rVV10 predicts that rock-salt PbSe (space group Fm3̄m) (+2.25% shear strain between [110] and [001]) (remark: without LO-TO splitting) has a highest zone-center phonon of 47 cm-1. As measured, unstrained PbSe (Fm-3m) has a zone-centre TO phonon of 44 cm⁻¹ (300 K).
HSE06 predicts that Pd4CuGaP (space group P4/mmm) (remark: without LO-TO splitting) has a highest zone-center phonon of 314 cm-1.
PET-OMAD-S (machine-learned potential) gives tetragonal TiAgZnGa (space group P4mm) (remark: without LO-TO splitting) a highest zone-center phonon of 230 cm-1.
PBEsol predicts that tetragonal Rb₂CdF₄ (space group I4/mmm) (remark: without LO-TO splitting) has a highest zone-center phonon of 413 cm-1.
SG4 predicts that tetragonal Na₂KPS₄ (space group I4̄2m) (remark: without LO-TO splitting) has a highest zone-center phonon of 534 cm-1.
HSE12s gives CsCl-type CoSi (space group Pm3̄m) (+1% uniaxial strain along [001], other dimensions held) (remark: without LO-TO splitting) a highest zone-center phonon of 268 cm-1. In the lab, unstrained CoSi (P213) shows a highest zone-centre phonon of 420 cm⁻¹ (single crystal, infrared reflectivity).
SevenNet-l3i5 (machine-learned potential) gives tetragonal CaAg₂Zn₂ (space group I4/mmm) (remark: without LO-TO splitting) a highest zone-center phonon of 198 cm-1.
MACE-MPA-0 (machine-learned potential) predicts that BaAlP2O8 (space group P-3m1) (remark: without LO-TO splitting) has a highest zone-center phonon of 997 cm-1.